1. triclinic C10H2F4O2S (space group P-1, triclinic), at 1 GPa: r2SCAN+D4 volume 10.9 Å^3/atom; vs measured: C10H2F4O2S (P-1) at ambient pressure: volume = 11.88 Å³/atom (120 K, diffraction)
2. monoclinic LaIn2BiSe4 (space group P2/m, monoclinic), -1.2% biaxial strain in the (010) plane: MACE-MPA-0 (machine-learned potential) E(ε) − E(0) 1.711 meV/atom, ⟨σ∥⟩ (tension positive) -0.737 GPa
3. trigonal Cu3Pb3Se5Te (space group P3m1, trigonal): r2SCAN volume 23.1 Å^3/atom
4. rhombohedral Mn3Fe2Co2 (space group R3m, rhombohedral), +0.5% biaxial strain in the (0001) plane: r2SCAN average DOS within approximately ±0.2 eV of the Fermi level 1.435 states/eV per atom, E(ε) − E(0) 1.134 meV/atom, ⟨σ∥⟩ (tension positive) 3.512 GPa
5. orthorhombic Pb2Cd2S3Se (space group Pmm2, orthorhombic): PBEsol mh* (harmonic average over directions) 0.754 m₀, median energy of optical excitations 4.283 eV
6. orthorhombic V3MnIr4 (space group Cmmm, orthorhombic): PET-OMat-S (machine-learned potential) volume 13.7 Å^3/atom
7. orthorhombic Cd2PtSn (space group Cmc2_1, orthorhombic): r2SCAN formation energy from the elements -0.29 eV per atom
8. CoPt2Ni5 (space group Cmmm): EAM (force field) G_Hill 66.29 GPa, Young's modulus (Voigt–Reuss–Hill average) 179.6 GPa, isotropic Poisson ratio (VRH) 0.355, longitudinal acoustic velocity (polycrystalline average) 4.695 km s⁻¹, polycrystalline transverse sound velocity 2.227 km s⁻¹, elastic Debye temperature θD 330.2 K
9. tetragonal Ni3Pd (space group I4/mmm, tetragonal), spins ferromagnetic: OFR2 (remark: doubtful: it includes the strain energy of another functional's geometry) formation energy from the elements 0.04 eV per atom
10. tetragonal Tm2PdPtP2 (space group P-4m2, tetragonal): HSE06 (remark: doubtful) theoretical Eg 0.37 eV
11. trigonal InAl5As3P3 (space group P3m1, trigonal): r2SCAN average electron effective mass 0.33 m₀
12. triclinic Cu4P3S4 (space group P-1, triclinic), -2.4% biaxial strain in the (001) plane: B1WC theoretical Eg 2.05 eV
13. Cs2Sc2Bi2S (space group I4/mmm): r2SCAN theoretical Eg 0.00 eV
14. hexagonal delafossite YCuO2, -4.5% biaxial strain in the (0001) plane: GW (G0W0 from r2SCAN) theoretical lowest direct band-gap energy E_dir 3.627 eV, median energy of optical excitations 7.997 eV
15. orthorhombic Zn2AuGaSe4 (space group Amm2, orthorhombic): PBEsol volume 23.8 Å^3/atom
16. monoclinic BaSrGeAs2 (space group P2_1, monoclinic), +1.5% biaxial strain in the (001) plane, other dimensions held: r2SCAN mean distance to the closest neighbouring atom 2.732 Å, shortest Ba–X distance (X in the first shell) 3.272 Å, longest center-to-vertex distance in the Ba coordination polyhedron 3.846 Å